{"compound": "NaAl2Ge", "space_group": "I4/mmm, No. 139", "method": "r2SCAN", "formation energy [eV/atom]": -0.1}
{"compound": "Sn3SiS2F6", "space_group": "P31m", "method": "an independent-particle absorption spectrum (r2SCAN+rVV10, shifted to HSE06's gap)", "birefringence at 589 nm": 0.217, "refractive index at 589 nm": 2.58, "theoretical height of the onset of absorption above the band gap [eV]": 0.41}
{"compound": "Ca4Al4Si4H3", "space_group": "P3m1", "method": "r2SCAN", "net magnetic moment [μB/atom]": 0.0}
{"compound": "Cs2S2O7", "space_group": "C2, No. 5", "method": "HSE06", "theoretical band gap [eV]": 6.9}
{"compound": "demicheleite-(I) (BiSI)", "space_group": "Pnma", "method": "r2SCAN+rVV10", "formation energy [eV/atom]": -0.4, "lab value": "formation enthalpy = -120 kJ/mol, or -0.42 eV per atom (at 298 K, by electromotive force measurements)"}
{"compound": "Mg9Se8I2", "space_group": "P-4m2", "method": "r2SCAN+rVV10", "net magnetic moment [μB/atom]": 0.0}
{"compound": "ZrSn2F8", "space_group": "C2/m, No. 12", "method": "r2SCAN+rVV10", "theoretical band gap [eV]": 4.1}
{"compound": "GeF3", "space_group": "P2_1/c, No. 14", "method": "DD-r2SCANH with spin-orbit coupling", "theoretical band gap [eV]": 7.8}
{"compound": "CdIn2SnTe4", "space_group": "I222", "method": "r2SCAN+rVV10", "density [g/cm³]": 6.68, "energy above competing phases [meV/atom]": 124, "cohesive energy [eV/atom]": 2.81, "states at Fermi level [per eV per atom]": 0.06}
{"compound": "BeSiN2", "space_group": "P-4m2, No. 115", "method": "HSE06", "theoretical band gap [eV]": 4.7}
{"compound": "Ba5Tl2In3Bi", "space_group": "P-6m2", "method": "r2SCAN", "density [g/cm³]": 6.80, "cohesive energy [eV/atom]": 2.85, "states at Fermi level [per eV per atom]": 0.245}
{"compound": "Ti4SnC3", "space_group": "P3m1, No. 156", "method": "r2SCAN", "formation energy [eV/atom]": -0.9}
{"compound": "anti-La2O3-type Mg3N2", "method": "r2SCAN", "net magnetic moment [μB/atom]": 0.0}
{"compound": "VCoP", "space_group": "Pnma, No. 62", "method": "PBEsol", "volume [Å³/atom]": 11}
{"compound": "CdIBr", "space_group": "C2/m, No. 12", "method": "r2SCAN+rVV10", "density [g/cm³]": 4.97, "energy above competing phases [meV/atom]": 74, "cohesive energy [eV/atom]": 2.23}
{"compound": "Mo3Be", "space_group": "Pm-3n", "method": "r2SCAN+rVV10", "formation energy [eV/atom]": 0.0}
{"compound": "Li2Tl2SiO4", "space_group": "P2_1, No. 4", "method": "r2SCAN", "net magnetic moment [μB/atom]": 0.0}
{"compound": "Mg2IrPt", "space_group": "Fm-3m, No. 225", "method": "PBEsol", "phonon-limited resistivity at 300 K [μΩ cm]": 3}
{"compound": "LiCdIn", "space_group": "Pmma, No. 51", "method": "r2SCAN", "volume [Å³/atom]": 21}
{"compound": "MgMo2Pt", "space_group": "F-43m", "method": "r2SCAN", "net magnetic moment [μB/atom]": 0.0}
{"compound": "Ag2GeS3", "space_group": "Cmc21", "method": "r2SCAN+rVV10", "lowest optical vibration at Γ [cm⁻¹]": 23, "top vibration frequency [cm⁻¹]": 444}
{"compound": "NaBaIrH6", "space_group": "F-43m", "method": "G0W0 from r2SCAN", "least direct gap by G0W0 from r2SCAN [eV]": 5.27, "excess of the least direct gap over the band gap by G0W0 from r2SCAN [eV]": 0.04}
{"compound": "Li4ZnPF3", "space_group": "Cmcm, No. 63", "method": "r2SCAN", "theoretical band gap [eV]": 1.6}
{"compound": "SnGeF4", "space_group": "C2, No. 5", "method": "the Bethe-Salpeter equation (on r2SCAN's bands)", "binding energy of the lowest singlet exciton by the Bethe-Salpeter equation [eV]": 0.779, "height of the first bright exciton above the lowest singlet [meV]": 0.000, "total oscillator strength of the first bright exciton [per nm³]": 5.71, "best-polarised oscillator strength of the first bright exciton [per nm³]": 17.1, "height of the lowest singlet exciton above the lowest triplet [meV]": 1053.3}